DFT (PBE) gives rhombohedral PbSnSTe (R3m) a bulk modulus of 34 GPa.
SevenNet-l3i5 (machine-learned potential) predicts that PtNiSn2 (Pnnm) has a lowest optical phonon at the zone centre (negative if imaginary) of 36.36 cm⁻¹.
Vashishta (force field) gives a sheet of InP (P4/nmm) (4 layers) (remark: doubtful: it includes the strain energy of another functional's geometry) a cleavage energy of 1.69 J/m².
PET-OMat-S (machine-learned potential) predicts that Al4GaB7N12 (P3m1) has a bulk modulus of 256 GPa.
PET-MAD-S 1.6+D3(BJ) (machine-learned potential) predicts that Cs3CdPb2F9 (P-3m1) has an energy of formation of -2.75 eV per atom.
DFT-LDA predicts that a neutral As interstitial (As$_{i}$) in trigonal Ga$_{4}$Al$_{2}$As$_{5}$Sb (P3m1) (vs. pure elements, 36 atoms/cell) (remark: doubtful: it includes the strain energy of another functional's geometry) has a defect formation energy of 1.65 eV.
DFT-LDA predicts that trigonal Ga$_{5}$Al$_{3}$N$_{3}$Sb$_{4}$As (P3m1) has a volume of 20.1 Å³ per atom.
DFT (PBE) predicts that an orthorhombic CoNiGeSi(010) slab (Pmc2$_{1}$) (17.7 Å slab) has a mean distance to the nearest neighbour of 2.297 Å, a distance between the film's outermost nuclei of 16.36 Å and a shortest distance between two atoms of 2.241 Å.
MACE-MPA-0 (machine-learned potential) predicts that an orthorhombic TiNbB$_{2}$(010) slab (Amm2) (9.8 Å slab) has a surface energy of 3.13 J/m².
DFT (PBEsol) gives a neutral Ga vacancy defect (VGa) (site 2 of 3) in monoclinic ordered Ga$_{0.6}$Al$_{0.4}$Sb (Cm) (cell size N$_{atoms}$ = 30) a mean outward shift of the defect site's first shell of neighbours of -0.351 Å and a largest shift of a host atom of 0.357 Å.
DFT (PBEsol) predicts that trigonal In$_{9}$Al$_{2}$GaN$_{12}$ (P31m) has a volume of 14.2 Å³ per atom.
HSE06@PBE predicts that a chalcopyrite MgSiN$_{2}$(110) slab (4.9 Å slab) has a computed smallest direct gap of 3.417 eV. In the lab, MgSiN2 (Pna21) shows a smallest direct gap of 6.35 eV (film, optical transmittance).
DFT-LDA predicts that a two-dimensional crystal of tetragonal Ti$_{2}$CTe$_{2}$ (I4/mmm) (1 monolayer) has a work function of 4.79 eV.
PBE+D3(BJ) gives a sheet of Hf2ZrNb2S10 (Cm) (1 layer) a work function of 5.71 eV.
SevenNet-l3i5 (machine-learned potential) predicts that a neutral P vacancy defect (VP) in CuPt-ordered GaP$_{0.5}$As$_{0.5}$ (vs. pure elements, 28 atoms/cell) has a defect formation energy of 2.71 eV.
DFT (PBEsol) gives an orthorhombic Ti$_{2}$CN(010) slab (Pmmn) (4.2 Å slab) a mean distance to the nearest neighbour of 2.060 Å, a distance between the film's outermost nuclei of 2.219 Å and a shortest distance between two atoms of 2.027 Å.
DFT (PBE) gives substitutional Sb on the Te site (SbTe) in trigonal ordered W$_{0.5}$Mo$_{0.5}$S$_{1.5}$Te$_{0.5}$ (P3m1) (1 of 4 replaced) a computed widest gap near the Fermi level of 0.295 eV and a computed gap between filled and empty levels of 0.000 eV.
r2SCAN+D3(BJ)+SOC predicts that a monoclinic La$_{2}$YScO$_{6}$(010) slab (Cm) (7.5 Å slab) (remark: doubtful: it includes the strain energy of another functional's geometry) has a surface energy of 1.15 J/m².
AM05 predicts that a neutral H interstitial in TiTaMo2Si8 (C222) (24-atom cell, from the pure elements) (remark: doubtful: it includes the strain energy of another functional's geometry) has a defect formation energy of 1.02 eV.
DFT (PBE) predicts that a phi-AgIn$_{2}$(101) slab (4.4 Å slab) has a surface energy of 0.51 J/m².
GFN1-xTB (tight binding) gives triclinic ordered Al$_{0.125}$In$_{0.125}$Ga$_{0.75}$N (P1) a volume of 13.3 Å³ per atom.
hybrid DFT (HSE06) gives Li3InCo2O6 (C2/m) a computed band gap of 4.18 eV.
MACE-MPA-0 (machine-learned potential) gives a neutral Cl vacancy in Ca3AsCl3 (Pm-3m) (28-atom cell, from the pure elements) a defect formation energy of 4.39 eV.
DFT (PBEsol) predicts that substitutional Cu on the Rh site (CuRh) in cubic Ru$_{3}$RhAl$_{4}$ (Im-3m) (1 of 4 replaced) has a substitution energy of 1.28 eV.